- CsVAs₂S₇ (space group C2, monoclinic): r2SCAN meta-GGA atomic volume 27.7 Å3/atom
- KNaLiAg₃P₂ (space group R3m, rhombohedral): vdW-DF-cx formation energy from the elements -0.27 eV atom⁻¹
- WRu₃CoSi₅ (space group P4mm, tetragonal): PET-OMat-S (machine-learned potential) lowest zone-center optical phonon frequency (negative if imaginary) 58.79 cm⁻¹
- F (space group Cmce, orthorhombic): r2SCAN+D3(BJ) volumetric mass density 2.458 g/cm^3 [experimental value: F2 (solid): density = 1.9 g/cm³]
- PtSi₂ (space group Pnnm, orthorhombic): r2SCAN-L N(E) within ~0.2 eV of EF 0.348 states/eV per atom
- Mn₂Fe₃Pt₅ (space group P4/mmm, tetragonal): GGA-PBEsol (remark: not the ground state) net magnetization 1.78 μB/atom
- CdZn₄Se₃Te₂ (space group Cm, monoclinic): HISS electron band mass 0.13 m_e
- Sc2Ti2O7 (space group Fd-3m): rigid-ion Morse (force field) longitudinal sound velocity vl (polycrystalline) 8.460 km/s, aggregate shear-wave velocity VS 4.431 km/s, Debye temperature derived from elastic moduli 661.7 K
- Pb₂CGe (space group R3m, rhombohedral), uniaxial strain ∥ [0001]: +1.5%, transverse dimensions constant: r2SCAN meta-GGA mean nearest-neighbor separation 2.438 Å, distance from carbon to the closest atom in its first coordination shell 2.307 Å, longest center-to-vertex distance in the C coordination polyhedron 2.458 Å
- Hg₃Mg₅S₇Se (space group P3m1, trigonal): r2SCAN meta-GGA hole effective mass (harmonic mean over directions) 0.464 m_e
- BaZnGe₂O₆ (space group R3̄, rhombohedral): r2SCAN meta-GGA compression modulus 112 GPa
- MgHgZnS₃ (space group P3m1, trigonal): GGA-PBEsol compression modulus 64 GPa
- rhombohedral Bi2Te3 (space group R-3m): DFT-LDA atomic volume 33.1 Å3/atom [experimental value: volume = 33.87 Å³/atom (diffraction)]
- W₃Hf₂Ta₃C₈ (space group P2/m, monoclinic), lattice parameters set to Cr₃Hf₂Ta₃C₈ values: GGA-PBEsol N(E) within ~0.4 eV of EF 0.286 states/eV per atom
- VZnCd2In3 (space group C2/m): HSE06 hybrid DFT atomic volume 21.2 Å3/atom
- Bi₂SbGaS₆ (space group R3m, rhombohedral): BEEF-vdW computed Eg 0.75 eV
- TaWIr₆ (space group P6̄m2, hexagonal): r2SCAN meta-GGA formation energy from the elements -0.56 eV atom⁻¹
- Na4MgSi2Se6 (space group C2): r2SCAN meta-GGA atomic volume 23.4 Å3/atom
- Hf₂Zr₂S₇Se (space group P3m1, trigonal): MACE-MPA-0+D3(BJ) (machine-learned potential) compression modulus 43 GPa
- La₂CoO₄ (space group Cmce, orthorhombic): GGA-PBEsol net magnetization 0.22 μB/atom
- Zr₈Fe₂InGa₅ (space group I4/mmm, tetragonal): PET-OMat-S (machine-learned potential) (remark: doubtful: it relaxed to a cell whose proportions differ from the given one's by over 8%) lowest zone-center optical phonon frequency (negative if imaginary) 47.82 cm⁻¹
- Nb₃Pd (space group Pm3̄n, cubic): RPA@r2SCAN formation energy from the elements -0.17 eV atom⁻¹
- BaPbRu₂O₆ (space group P3m1, trigonal): GGA-PBEsol N(E) within ~0.2 eV of EF 0.685 states/eV per atom
- C₂As₂F₁₂N₂Te₄ (space group P2₁/c, monoclinic), at 0.5 GPa: DFT-LDA (remark: doubtful) hole effective mass (harmonic mean over directions) 4.093 m_e